Computed values

Calculations on B7N4P3 (I-4m2) (at 3 GPa) with GFN1-xTB (tight binding) yield a V/N of 8.2 Å3/atom.

Calculations on SnPtS2Se2 (P3m1) with MS2 (remark: doubtful: it includes the strain energy of another functional's geometry) yield a ΔH_f of -0.39 eV/atom.

Calculations on ordered Al0.5In1.5SbBi (Fmm2) with DFT (PBEsol) yield a bulk modulus of 41 GPa.

Calculations on AsP (P-3m1) with SCAN+rVV10 yield a V/N of 23.9 Å3/atom.

Calculations on Sc3Ni2Zn (P4/mmm) (under biaxial strain of +1.2% in the (100) plane) with DFT (r2SCAN) yield a V/N of 16.7 Å3/atom.

With hybrid DFT (HSE06), we obtain for Cu7Si (Fm-3m) (+1% uniaxial strain along [110], other dimensions held) (remark: without LO-TO splitting) an ω_max(Γ) of 266 cm⁻¹.

Experiment gives K2TiF6 (P-3m1) a refractive index of 1.475 (at 589 nm). Calculations on potassium hexafluorotitanate (Fm-3m) with DFT (r2SCAN) yield an energy at which optical absorption first reaches 10 per micrometre of 5.797 eV, a reflectivity R(λ = 589 nm) of 4.654 %, a refractive index at a wavelength of 589 nm of 1.550, an extinction coefficient at 589 nm of 0.000, a refractive index at a wavelength of 193 nm of 1.801 and an extinction coefficient at 193 nm of 1.383.

Calculations on ordered PtS0.5SeTe0.5 (P3m1) with rVV10 yield a C33 of 41.84 GPa, a C44 of 25.75 GPa and a Poisson's ratio (Hill) of 0.268.

Calculations on Mg5PdGa (P4/mmm) with r²SCAN-L yield a V/N of 19.8 Å3/atom.

As measured, unstrained SrFeO3 (Pm-3m) has a saturation moment per atom of 0.7 μB (in a saturating field, 4 K, pulsed-field magnetization along [111]). With hybrid DFT (HSE06), we obtain for cubic perovskite strontium ferrate(IV) (under biaxial strain of -3% in the (110) plane) a net spin moment of 0.80 μ_B/atom.

With rVV10, we obtain for ordered InAl0.5Ga0.5O3 (Cm) (remark: doubtful) an orientationally averaged effective hole mass (harmonic average) of 1.653 m_e.

With DFT (PBEsol), we obtain for ordered ZnGa0.5Al0.5 (C2/m) an average DOS within approximately ±0.2 eV of the Fermi level of 0.312 states/eV per atom and a mean magnitude of the group velocity on the Fermi surface of 13.31 10⁵ m/s.